First-principles data

r2SCAN gives a freestanding sheet of cadmium(II) iodide (in-plane ε_xx = ε_yy = +4%) an EA of 3.89 eV. PBEsol predicts that trigonal Sn3Ge5 [P3m1, no. 156] (+1% (0001) biaxial strain) has an E_strained − E_unstrained of 1.801 meV/atom and a ⟨σ_∥⟩ (tension positive) of 1.208 GPa. PBE+U gives tetragonal Ga8FeGd2 [P4/mmm, no. 123] a lattice parameter a of 4.264 Å and a cell length c of 11.28 Å. LDA predicts that monoclinic Zn5Sn3Se7Te [Pm, no. 6] has an average volume per atom of 25.9 Å^3/atom. PBE gives tetragonal Al10AgCuNb2Ta2 [I4/mmm, no. 139] (+2% (001) biaxial strain) an E_strained − E_unstrained of 9.485 meV/atom and a ⟨σ_∥⟩ (tension positive) of 4.757 GPa. r2SCAN+rVV10 predicts that tetragonal lead zirconate titanate 50/50 [P4mm, no. 99] has a theoretical E_gap of 2.15 eV. r2SCAN gives rhombohedral CoMn7O12 [R-3, no. 148] a maximum local spin moment of 3.830 Bohr magnetons. PBE predicts that In2PI [R-3m] (at 4.5 GPa) has an average volume per atom of 26.0 Å^3/atom. MACE-MPA-0 (machine-learned potential) predicts that orthorhombic In2Al2PBi3 [Pmm2, no. 25] (-2.4% (010) biaxial strain) has an average volume per atom of 31.6 Å^3/atom. PBE predicts that monoclinic yttrium orthoniobate [P21, no. 4] (+2.25% [001] uniaxial strain) has a theoretical minimum vertical band gap of 3.025 eV. When unstrained YNbO4 (monoclinic fergusonite, C2/c) is measured, the band gap is 4.56 eV (powder, 300 K, diffuse reflectance). PBE gives rutile VO2 [P42/mnm] (-1.2% uniaxial strain along [001]) a mean ε_trans of 0.355 %. PET-OMat-S (machine-learned potential) gives cubic FeTiSr2O6 [Fm-3m, no. 225] (-1.5% [110] uniaxial strain) an average volume per atom of 12.1 Å^3/atom.